| Compound | Symmetry | System | expt. | Method | Average volume per atom [Å³ per atom] |
|---|---|---|---|---|---|
| SnSi3C2Ge2 | No. 8 | P = 3 GPa | - | GGA-PBEsol | 15.5 |
| Zr6C2O | P42/mnm | - | - | r2SCAN+rVV10 | 16.6 |
| beta-Ga2Se3 | Cc | - | volume = 24.56 Å³/atom (diffraction) | r²SCAN | 25.2 |
| ordered Ta1.5Nb0.5O5 | No. 1 | uniaxially strained by -1.5% along [100] | - | r²SCAN | 12.0 |
| MgBH5 | No. 15 | - | - | GGA-PBEsol | 8.4 |
| Lu3PBi2 | No. 164 | ε_biax = -2.25% in the (0001) plane | - | PET-OMat-S (machine-learned potential) | 26.1 |
| RuTi6TeSe | No. 189 | - | - | PET-OMat-S (machine-learned potential) | 17.2 |
| orthorhombic tridymite (SiO2) | C2221 | +2% uniaxial strain along [100] | unstrained SiO2 (C2221): volume = 15.08 Å³/atom (diffraction) | non-SCC DFTB (tight binding) | 14.3 |
| Ta2WS4Se2 | No. 156 | - | - | rev-vdW-DF2 | 20.3 |
| HgAt2 | I-42d | - | - | r²SCAN | 45.9 |
| Ag3Sn2 | C2/m | - | - | HSE | 21.9 |
| In2Au2Cu | No. 164 | - | - | r²SCAN | 19.8 |
| Mg4SSe2Te | C222 | C222 order | - | HSE | 26.9 |
| YBO3 | R-3c | - | YBO3 (Cmcm): volume = 10.89 Å³/atom (diffraction) | rSCAN | 11.8 |
| Hg2Be2Se3Te | No. 8 | - | - | GGA-PBEsol | 23.9 |
| HfSc2Sr3O9 | No. 164 | - | - | SevenNet-0 (machine-learned potential) | 14.2 |